Computed values

Q: What does SCAN give for Li₂SbNbO₆ (space group No. 123) (remark: doubtful: it includes the strain energy of another functional's geometry)?
A: The E_form is -2.18 eV per atom.

Q: What does r2SCAN give for Cs2Co2ZnO4 (space group C2/c)?
A: The total magnetic moment per atom is 0.00 μB/atom.

Task: estimate the PBE result for Ga₃ScO₆ (space group No. 155).
Answer: conduction-band effective mass 0.31 m_e

Task: estimate the optB86b-vdW result for VNbS4 (space group P-6m2) (-2.4% biaxial strain in the (0001) plane).
Answer: total magnetic moment per atom 0.16 μB/atom

Task: estimate the PBE result for FeCoB (space group No. 8).
Answer: E_form -0.28 eV per atom

Task: estimate the MACE-MPA-0 (machine-learned potential) result for ordered Mg₀.₇₅Zn₀.₂₅O (space group No. 166) (-1% [11-20] uniaxial strain).
Answer: lowest Γ-point phonon frequency excluding acoustic modes (imaginary reported as negative) 111.7 1/cm

Q: What does GW (G₀W₀@PBE) give for ScTaO₄ (space group No. 115) (in the YTaO₄ lattice)?
A: The calculated bandgap is 3.79 eV.

Task: estimate the AM05 result for rock-salt HfC (ε_biax = -3% in the (110) plane).
Answer: electronic density of states near the Fermi level (within about 0.2 eV) 0.144 states/eV per atom

Q: What does MACE-MPA-0 (machine-learned potential) give for Hf2TiVN4 (space group Cmmm) (+2% biaxial strain in the (001) plane)?
A: The strain energy is 11.63 meV/atom and the mean in-plane stress σ∥ (positive = tensile) is 8.563 GPa.

Task: estimate the PBEsol result for CuInO₂ (space group No. 99) (under 9 GPa pressure).
Answer: lattice parameter along the a axis 3.884 Å, D_calc 7.917 g/cm^3, nearest-neighbor distance averaged over all atoms 2.063 Å, shortest center-to-vertex distance in the Cu coordination polyhedron 1.942 Å and maximum first-shell bond length around copper 1.942 Å

Q: What does PET-MAD-S 1.6 (machine-learned potential) give for L12 HfRh₃ (under 12 GPa pressure)?
A: The volume per atom is 14.3 Å³/atom.
When HfRh3 (Pm-3m) at ambient pressure is measured, the volume is 14.96 Å³/atom (diffraction).

Q: What does LDA give for Cd2Zn3O5 (space group R3m) (remark: doubtful: it includes the strain energy of another functional's geometry)?
A: The E_form is -1.37 eV per atom.

Q: What does PBE+D3(BJ) give for ordered AlTe₀.₅Se₀.₂₅S₀.₂₅ (space group No. 156) (under 0.5 GPa pressure)?
A: The lattice parameter along the a axis is 3.847 Å, the lattice parameter c is 16.29 Å, the D_calc is 3.772 g/cm^3, the nearest-neighbor distance averaged over all atoms is 2.511 Å, the shortest center-to-vertex distance in the Te coordination polyhedron is 2.619 Å and the maximum first-shell bond length around tellurium is 2.619 Å.

Task: estimate the rev-vdW-DF2 result for ordered In₀.₅Al₁.₅BN₃ (space group No. 8).
Answer: mean distance d_avg of the 4 nearest atoms from the In site 2.153 Å

Q: What does PET-OMat-S (machine-learned potential) give for MoVN₂ (space group No. 25)?
A: The lowest Γ-point phonon frequency excluding acoustic modes (imaginary reported as negative) is 224.1 1/cm.

Q: What does HSE06 give for a sheet of GeBiSbTe4 (remark: doubtful)?
A: The ionization potential (IP) is 5.48 eV.

Task: estimate the r2SCAN result for NiSi (space group No. 59).
Answer: electronic density of states near the Fermi level (within about 0.2 eV) 0.255 states/eV per atom and Fermi-surface average of vF 6.174 10⁵ m/s

Q: What does PBEsol give for ordered Al₀.₆₂₅In₀.₃₇₅P₀.₂₅As₀.₂₅Sb₀.₅ (space group No. 8)?
A: The volume per atom is 27.0 Å³/atom.

Task: estimate the PBE result for MnFePtNi (space group No. 99) (remark: not the ground state).
Answer: electronic density of states near the Fermi level (within about 0.2 eV) 1.228 states/eV per atom, Fermi-surface average of vF 2.266 10⁵ m/s, spin polarization near EF -73.86 % and max. atomic spin moment ms 3.582 μB

Task: estimate the GLLB-SC result for PbCd₅Se₆ (space group No. 156).
Answer: calculated Eg^dir 1.773 eV

Task: estimate the PBE result for Sc3Co13B2 (space group P6/mmm).
Answer: max. atomic spin moment ms 1.610 μB

Q: What does PBE give for V₃Ga₂C (space group No. 213)?
A: The E_form is -0.38 eV per atom.

Task: estimate the LDA result for YHF (space group No. 216) (under 4 GPa pressure).
Answer: electronic density of states near the Fermi level (within about 0.2 eV) 0.371 states/eV per atom and Fermi-surface average of vF 4.773 10⁵ m/s

Q: What does PBEsol give for TiV2NbO8 (space group Immm)?
A: The electronic density of states near the Fermi level (within about 0.4 eV) is 0.469 states/eV per atom, the spin polarization near EF is 85.85 % and the max. atomic spin moment ms is 1.028 μB.

Q: What does PET-OMAD-S (machine-learned potential) give for ScHfMo2Ga2 (space group Amm2)?
A: The lowest Γ-point phonon frequency excluding acoustic modes (imaginary reported as negative) is 69.79 1/cm.

Q: What does GW (G₀W₀@PBE) give for InGaAlAs3 (space group P3m1) (+5.4% shear strain between [0001] and [11-20])?
A: The calculated Eg^dir is 0.536 eV.

Q: What does GFN1-xTB (tight binding) give for In3Ga2P5 (space group R3m) (-4.5% biaxial strain in the (0001) plane)?
A: The volume per atom is 23.1 Å³/atom.

Task: estimate the optB86b-vdW result for ordered In₀.₇₅Ga₀.₂₅ (space group No. 65).
Answer: volume per atom 24.6 Å³/atom

Q: What does PBE give for FePt₃Ni₂ (space group No. 47) (ε_biax = +1.5% in the (001) plane)?
A: The volume per atom is 13.9 Å³/atom.

Q: What does LDA give for Ag₃CuIn₈ (space group No. 21) (remark: doubtful)?
A: The electronic density of states near the Fermi level (within about 0.4 eV) is 0.329 states/eV per atom.

Q: What does PET-OMat-S+D3(BJ) (machine-learned potential) give for InGa₅As₃Sb₃ (space group No. 156)?
A: The bulk modulus B is 55 GPa.

Task: estimate the PBE+D3(BJ) result for ordered Ga₀.₅Al₀.₅As (space group No. 8) (Cm ordered phase) (remark: doubtful: it includes the strain energy of another functional's geometry).
Answer: E_form -0.35 eV per atom